According to DFT (r2SCAN), a Zr atom occupying a Sn lattice site (Zr<sub>Sn</sub>) in Sn<sub>2</sub>TiS<sub>6</sub> [P-3m1] (substituted fraction x = 1/8) (remark: doubtful: it includes the strain energy of another functional's geometry) has a substitution energy E<sub>sub</sub> of -3.20 eV.
According to DFT (PBEsol), a Ge atom occupying an In lattice site (Ge<sub>In</sub>) in GaInPAs [P3m1] (substituted fraction x = 1/9) has a unit-cell parameter a of 4.071 Å, a c-axis lattice parameter of 6.661 Å, an avg. dopant–NN distance (4 neighbors) of 2.423 Å and a ΔV<sub>atom</sub>/V<sub>atom</sub> of -0.458 %.
According to DFT (PBEsol), GaAgSeTe [P3m1] has a density of states within about 0.2 eV of the Fermi energy of 0.362 states/eV per atom and a Fermi-surface average of v<sub>F</sub> of 6.496 10⁵ m/s.
At the PET-OMat-S (machine-learned potential) level, the (110) surface of Si2N2O [Cmc21] (4.7 Å film) shows a specific surface energy of 1.81 J/m2.
At the DFT-LDA level, the (10-10) wurtzite ZnSe surface [P6<sub>3</sub>mc] (thickness t = 10.3 Å) shows an electron affinity of 3.96 eV. Experiment gives ZnSe (cubic, F-43m) an electron affinity of 4.09 eV.
At the DFT (PBEsol) level, the (001) CdAg<sub>2</sub> surface [Immm] (thickness t = 13.5 Å) shows an E<sub>vac</sub> − E<sub>F</sub> of 4.25 eV.
At the DFT-LDA level, a neutral N interstitial in willemite-II Si3N4 [I-43d] (28-atom cell) shows a total spin magnetic moment of the cell of 1 μ_B and a largest local magnetic moment (spin contribution) of 0.424 μ_B.
According to PET-OMat-S (machine-learned potential), Mo substituting for Ti (site 2 of 4) in Ti6CN5 [P2/m] (1 in 12) has a substitution energy E<sub>sub</sub> of 2.97 eV.
At the DFT (PBE) level, the (001) rocksalt MnO surface [Fm-3m] (thickness t = 6.7 Å) (remark: not the ground state) shows a total magnetic moment per atom of 2.44 μB per atom.
At the DFT (PBEsol) level, Al<sub>2</sub>Ga<sub>2</sub>InAs<sub>5</sub> [I-4m2] shows an average electron effective mass of 0.05 m0.
According to DFT (PBE), CoMo<sub>2</sub>S<sub>4</sub> [C2/m] has a volume of 15.2 Å³/atom. As measured, CoMo2S4 (C2/m) has a volume of 15.82 Å³/atom (diffraction).
According to HSE06@PBE, ZnHgCdTe<sub>3</sub> [Imm2] has a computed band gap of 0.85 eV.
At the DFT (PBE) level, an As atom occupying a Si lattice site (As<sub>Si</sub>) (site 3 of 4) in Ge<sub>2</sub>Si [P3m1] (substituted fraction x = 1/12) (remark: doubtful: it includes the strain energy of another functional's geometry) shows a substitution energy E<sub>sub</sub> of 0.50 eV.
At the DFT-LDA level, the (10-10) wurtzite AlN surface [P6<sub>3</sub>mc] (thickness t = 8.1 Å) shows an ionisation energy of 5.91 eV. Measurements on AlN (P63mc) find an ionisation energy of 9.5 eV (air-exposed epitaxial film, unchanged after sputter and anneal, synchrotron ARUPS).
According to optB88-vdW, the (010) orthorhombic PtSi surface [Pnma] (thickness t = 9.0 Å) (remark: doubtful: it includes the strain energy of another functional's geometry) has a specific surface energy of 1.62 J/m2.
According to DFT (PBEsol), the (010) CdMg<sub>4</sub>O<sub>5</sub> surface [Immm] (thickness t = 8.8 Å) (remark: doubtful: it includes the strain energy of another functional's geometry) has a specific surface energy of 0.86 J/m2.
According to DFT (r2SCAN), a Sn atom occupying a Ga lattice site (Sn<sub>Ga</sub>) (6-fold site) in alpha-Ga<sub>4</sub>GeO<sub>8</sub> [C2/m] (substituted fraction x = 1/8) has a substitution energy E<sub>sub</sub> of 2.59 eV.
According to DFT-LDA, CrCuS<sub>2</sub> [R3m] (remark: doubtful: the gap is so narrow that the bands may be crossed or inverted) has a computed band gap of 0.14 eV. Measurements on CrCuS2 (R3m) find a band gap of 0.83 eV (nanostructure, UV-vis-NIR absorption).
According to SevenNet-0 (machine-learned potential), a neutral As-on-Al antisite in Ga3AlAs4 [Amm2] (32-atom cell, from the pure elements) has an E<sub>form</sub> of 1.69 eV.
At the DFT (PBE) level, the (001) surface of C49 TiSi2 [Cmcm] (7.1 Å film) (remark: doubtful: it includes the strain energy of another functional's geometry) shows a specific surface energy of 1.64 J/m2.
According to DFT (r2SCAN), a neutral Be interstitial in Cd3BeS2Se2 [Cmm2] (32-atom cell) has a computed largest energy gap near the Fermi level of 1.319 eV and a computed electronic gap between occupied and empty levels of 1.319 eV.
At the DFT (PBEsol) level, the (001) surface of GdN [Fm-3m] (19.7 Å film) shows a total magnetic moment per atom of 3.50 μB per atom.
At the DFT (PBEsol) level, a (100) slab of PbMg (slab thickness of about 11 Å, indexed in the ordered cell, Mg atoms nearest the surface replaced with Li) shows a density of states within about 0.2 eV of the Fermi energy of 0.524 states/eV per atom.
At the DFT-LDA level, a C atom occupying a N lattice site (C<sub>N</sub>) (site 5 of 6) in GaInN<sub>2</sub> [P3m1] (substituted fraction x = 1/18) shows a unit-cell parameter a of 3.317 Å, a c-axis lattice parameter of 16.44 Å, an avg. dopant–NN distance (4 neighbors) of 2.051 Å and a ΔV<sub>atom</sub>/V<sub>atom</sub> of 0.425 %.